low-temperature monoclinic BaBiO3 (P21/c): theory against experiment

Volume: calculated: hybrid DFT (HSE06) 16.43 Å³/atom; DFT-PBEsol 16.39 Å³/atom; r²SCAN+U 16.57 Å³/atom; MACE-MPA-0 (machine-learned potential) 17.19 Å³/atom; PET-OMAD-S (machine-learned potential) 16.43 Å³/atom; DFT (r2SCAN) 16.57 Å³/atom | measured: 16.36 Å³/atom (diffraction)